Calculated properties

| Compound | Symmetry | Functional | Remark | Mean atomic volume [Å^3/atom] | measured |
|---|---|---|---|---|---|
| cubic CsCl (cesium chloride) | No. 221 | PET-MAD-S 1.6 (machine-learned potential) | - | 35.5 | volume = 35.04 Å³/atom (diffraction) |
| monoclinic SnSi2O6 | No. 5 | SevenNet-l3i5 (machine-learned potential) | - | 14.8 | - |
| hexagonal Al4As3P | No. 186 | GFN1-xTB (tight binding) | - | 21.5 | - |
| tetragonal CuSe (copper(II) selenide) | No. 129 | PBE+D3(BJ) | - | 18.0 | CuSe (P63/mmc): volume = 19.31 Å³/atom (diffraction) |
| monoclinic ZrSiN2O | No. 8 | PBEsol | - | 14.2 | - |
| monoclinic Pd4Si3Ge | No. 6 | PET-OMAD-S (machine-learned potential) | - | 14.8 | - |
| tetragonal WGeSi | No. 107 | PBEsol | - | 14.2 | - |
| MgZnSSe | R3m | PBEsol | - | 22.5 | - |
| epsilon-FeSi | P213 | PBE | - | 11.1 | - |
| rhombohedral AuGaTe2 | No. 160 | PBEsol | - | 30.1 | - |
| orthorhombic SnSi2Ge3 | No. 36 | PBEsol | - | 23.3 | - |
| rhombohedral LiAgBiNbO6 | No. 146 | MACE-MPA-0 (machine-learned potential) | - | 12.8 | - |
| Hf3ZrSe8 | C2/m | r2SCAN+D3(BJ) | - | 25.2 | - |
| cubic Ca3Sr | No. 221 | PBEsol | - | 43.3 | - |
| CsPbBr2Cl | P4/mmm | r²SCAN | - | 40.1 | - |
| KNaTe | Pnma | MACE-MPA-0 (machine-learned potential) | - | 34.3 | volume = 33.78 Å³/atom (diffraction) |
| Y2InN3 | Pmmm | MACE-MPA-0 (machine-learned potential) | - | 14.3 | - |
| zinc blende aluminum phosphide | No. 216 | PBEsol | - | 20.5 | - |
| monoclinic Ag3NbO4 | No. 15 | PET-OMat-S (machine-learned potential) | doubtful: it relaxed to a cell whose proportions differ from the given one's by over 8% | 16.4 | - |
| tetragonal RbMg2AsS | No. 119 | PBE | - | 31.1 | - |
| RuCoGeSi | P21 | MACE-MPA-0 (machine-learned potential) | - | 12.8 | - |
| orthorhombic SnGe2SiO8 | No. 47 | PBE | - | 10.1 | - |
| Al2TaNbO8 | Cm | PBE | - | 12.3 | - |
| monoclinic MgSc4In2HfO12 | No. 5 | MACE-MPA-0+D3(BJ) (machine-learned potential) | - | 14.2 | - |